First-principles data

rhombohedral LiRuP2O6 (R3) was studied in r2SCAN+SOC, where its largest local spin magnetic moment μ_spin equals 0.781 Bohr magnetons and its largest single-atom μ_orb (magnitude) equals 0.005 Bohr magnetons.
tetragonal SrCuCl4 (I4/mcm) was studied in SCAN (remark: not the ground state), where its largest local spin magnetic moment μ_spin equals 0.582 Bohr magnetons.
monoclinic ordered MgScMo0.5W0.5O4 (C2/m) was studied in r2SCAN+D3(BJ)-ATM (remark: not the ground state), where its largest local spin magnetic moment μ_spin equals 1.567 Bohr magnetons.
rhombohedral AuCrO2 (R-3m) was studied in DFT-r2SCAN (remark: not the ground state), where its largest local spin magnetic moment μ_spin equals 2.603 Bohr magnetons.
Within DFT-PBEsol, rhombohedral Ba2LaRuO6 (R-3) (-1% uniaxial strain along [0001]) (remark: not the ground state) is found to have a largest local spin magnetic moment μ_spin of 1.663 Bohr magnetons, a strain energy of 0.522 meV per atom and a σ (uniaxial, tension positive) of -1.113 GPa. When unstrained Ba2LaRuO6 (P-1) is measured, the ordered moment is 1.96 μB (powder, for Ru, neutron diffraction).
trigonal RuRhPbO6 (P312) (at 8 GPa) was studied in DFT-HSE06, where its largest local spin magnetic moment μ_spin equals 1.739 Bohr magnetons.
Cs2VMnF6 (Fm-3m) was studied in DFT-r2SCAN, where its largest local spin magnetic moment μ_spin equals 4.461 Bohr magnetons.
Within AM05, monoclinic La2CrMoO8 (C2) (+2% uniaxial strain along [001]) is found to have a largest local spin magnetic moment μ_spin of 1.633 Bohr magnetons.